Computed values

Compound & Symmetry & Case & Theory & Remark & Result & experiment \\
\hline
inverse Heusler Mn₂CoGe & F-43m & +1% uniaxial deformation along [001], cell otherwise fixed & DFT (LDA) & - & near-Fermi-level density of states (DOS, window half-width ≈ 0.2 eV) 0.857 states/eV per atom; Fermi velocity averaged over the Fermi surface 1.250 10⁵ m/s; near-E_F spin polarization 92.67 %; maximum site-projected spin moment 2.488 μ_B; elastic strain energy 1.127 meV/atom; uniaxial stress (tension positive) 3.082 GPa & - \\
ordered KMg₀.₅Hg₀.₅Br₃ & P4/mmm & under 4.5 GPa & DFT-PBEsol & - & near-Fermi-level density of states (DOS, window half-width ≈ 0.2 eV) 0.044 states/eV per atom & - \\
PbGeO2Te & I4mm & - & DFT-PBEsol & - & near-Fermi-level density of states (DOS, window half-width ≈ 0.2 eV) 0.434 states/eV per atom & - \\
PtNi₃Si₄ & Pm & - & DFT-PBEsol & - & near-Fermi-level density of states (DOS, window half-width ≈ 0.2 eV) 0.267 states/eV per atom & - \\
TiNbSe₄ & P-4m2 & - & DFT-PBE & doubtful & near-Fermi-level density of states (DOS, window half-width ≈ 0.2 eV) 0.704 states/eV per atom; maximum site-projected spin moment 0.658 μ_B & - \\
FeSi & F-43m & - & DFT-PBE & - & near-Fermi-level density of states (DOS, window half-width ≈ 0.2 eV) 1.595 states/eV per atom; Fermi velocity averaged over the Fermi surface 2.045 10⁵ m/s; near-E_F spin polarization -70.56 %; maximum site-projected spin moment 1.304 μ_B; structural energy difference relative to the P213 form 1227 meV/atom & - \\
A15 V3Ge & Pm-3n & on the lattice of V3Si & rVV10 & - & near-Fermi-level density of states (DOS, window half-width ≈ 0.2 eV) 1.541 states/eV per atom; maximum site-projected spin moment 0.000 μ_B & - \\
Ti₆GaBSb & P-6 & - & WC & - & near-Fermi-level density of states (DOS, window half-width ≈ 0.2 eV) 0.683 states/eV per atom & - \\
Cu & - & under 2.5 GPa & rSCAN & - & near-Fermi-level density of states (DOS, window half-width ≈ 0.2 eV) 0.280 states/eV per atom; Fermi velocity averaged over the Fermi surface 11.60 10⁵ m/s & - \\
cubic CaVO₃ & - & - & PBE+U & - & near-Fermi-level density of states (DOS, window half-width ≈ 0.2 eV) 0.272 states/eV per atom; near-E_F spin polarization 100 %; maximum site-projected spin moment 1.111 μ_B & - \\
delta′-NbN & - & uniaxially strained by +0.8% along [1-100] & LAK & - & near-Fermi-level density of states (DOS, window half-width ≈ 0.2 eV) 0.285 states/eV per atom; Fermi velocity averaged over the Fermi surface 4.255 10⁵ m/s & - \\
ordered Ta₀.₂Nb₀.₈N & Cm & - & rev-vdW-DF2 & - & near-Fermi-level density of states (DOS, window half-width ≈ 0.2 eV) 0.108 states/eV per atom & - \\
ThPd & Pnma & ε_biax = +1.5% in the (001) plane, all other strains zero & DFT-r2SCAN & - & near-Fermi-level density of states (DOS, window half-width ≈ 0.2 eV) 0.839 states/eV per atom; elastic strain energy 7.276 meV/atom; mean in-plane stress σ_∥ (positive = tensile) 3.036 GPa & - \\
Pb₄C₃Ge & Amm2 & - & MS2 & - & near-Fermi-level density of states (DOS, window half-width ≈ 0.2 eV) 0.178 states/eV per atom & - \\
CuAu-type NaBi & - & - & optB88-vdW & - & near-Fermi-level density of states (DOS, window half-width ≈ 0.2 eV) 0.404 states/eV per atom; Fermi velocity averaged over the Fermi surface 10.18 10⁵ m/s & - \\
VZrTi₂N₄ & C2/m & - & DFT-PBEsol & - & near-Fermi-level density of states (DOS, window half-width ≈ 0.2 eV) 0.436 states/eV per atom; near-E_F spin polarization -2.27 %; maximum site-projected spin moment 0.558 μ_B & - \\
TiVO₄ & I-4m2 & - & LAK & - & near-Fermi-level density of states (DOS, window half-width ≈ 0.2 eV) 0.523 states/eV per atom; near-E_F spin polarization 99.99 %; maximum site-projected spin moment 1.042 μ_B & - \\
Ni₃Pb₂Se₂ shandite & - & -0.75% equibiaxial strain in (10-10) & DFT-PBE & - & near-Fermi-level density of states (DOS, window half-width ≈ 0.2 eV) 0.548 states/eV per atom; elastic strain energy 0.515 meV/atom; mean in-plane stress σ_∥ (positive = tensile) -0.584 GPa & - \\
ordered W₀.₅Mo₀.₅N & P-3m1 & +1% uniaxial deformation along [0001], cell otherwise fixed & DFT-PBEsol & - & near-Fermi-level density of states (DOS, window half-width ≈ 0.2 eV) 0.449 states/eV per atom; Fermi velocity averaged over the Fermi surface 7.263 10⁵ m/s; elastic strain energy 2.391 meV/atom; uniaxial stress (tension positive) 7.922 GPa & - \\
Cr₂GaAs & P2₁ & - & DFT-r2SCAN & - & near-Fermi-level density of states (DOS, window half-width ≈ 0.2 eV) 0.711 states/eV per atom; near-E_F spin polarization 5.27 %; maximum site-projected spin moment 2.035 μ_B & - \\
SrCd₂S₃ & Cmmm & - & DFT-r2SCAN & - & near-Fermi-level density of states (DOS, window half-width ≈ 0.2 eV) 0.078 states/eV per atom & - \\
WRuIr2 & Pmm2 & -1% uniaxial strain along [001] & r2SCAN+rVV10 & - & near-Fermi-level density of states (DOS, window half-width ≈ 0.2 eV) 0.555 states/eV per atom; Fermi velocity averaged over the Fermi surface 5.232 10⁵ m/s & - \\
ordered PtSi₀.₅Ge₀.₅ & Pmc2₁ & lattice fixed to that of Ni₂SiGe & DFT-r2SCAN & - & near-Fermi-level density of states (DOS, window half-width ≈ 0.2 eV) 0.186 states/eV per atom & - \\
BiFeO₃ & R3c & ferromagnetic order & DFT-PBEsol & - & near-Fermi-level density of states (DOS, window half-width ≈ 0.2 eV) 0.607 states/eV per atom; near-E_F spin polarization -60.47 %; maximum site-projected spin moment 2.847 μ_B & BiFeO3 (rhombohedrally distorted perovskite, R3c): ordered moment = 4.11 μB (single crystal, for Fe) \\
TiNbGe₄ & F222 & -3% equibiaxial strain in (001) & DFT-PBEsol & - & near-Fermi-level density of states (DOS, window half-width ≈ 0.2 eV) 0.328 states/eV per atom; elastic strain energy 25.71 meV/atom; mean in-plane stress σ_∥ (positive = tensile) -8.922 GPa & - \\
CoNiAl2 & P21 & -3% uniaxial strain along [100] & DFT-r2SCAN & - & near-Fermi-level density of states (DOS, window half-width ≈ 0.2 eV) 0.712 states/eV per atom; elastic strain energy 8.460 meV/atom; uniaxial stress (tension positive) -7.692 GPa & - \\
Co₂PtNi₅ & Cmmm & - & DFT-PBE & - & near-Fermi-level density of states (DOS, window half-width ≈ 0.2 eV) 1.416 states/eV per atom; near-E_F spin polarization -76.62 %; maximum site-projected spin moment 1.757 μ_B & - \\
Ba₂ZrNbO₆ & P4/mmm & lattice fixed to that of Sr₂ZrNbO₆ & DFT-r2SCAN & - & near-Fermi-level density of states (DOS, window half-width ≈ 0.2 eV) 0.244 states/eV per atom & - \\
MgCuO2 & P-6m2 & - & DFT-r2SCAN & - & near-Fermi-level density of states (DOS, window half-width ≈ 0.2 eV) 0.449 states/eV per atom; Fermi velocity averaged over the Fermi surface 2.936 10⁵ m/s & - \\
LaAu₃GeAl & P2/m & - & DFT-r2SCAN & - & near-Fermi-level density of states (DOS, window half-width ≈ 0.2 eV) 0.365 states/eV per atom & - \\
ordered Hf₀.₅Ti₀.₅Mo & P2/m & - & DFT-r2SCAN & - & near-Fermi-level density of states (DOS, window half-width ≈ 0.2 eV) 1.043 states/eV per atom & - \\
IrAu₃N & Pm-3m & lattice fixed to that of IrCu₃N & DFT-PBE & - & near-Fermi-level density of states (DOS, window half-width ≈ 0.2 eV) 0.424 states/eV per atom & - \\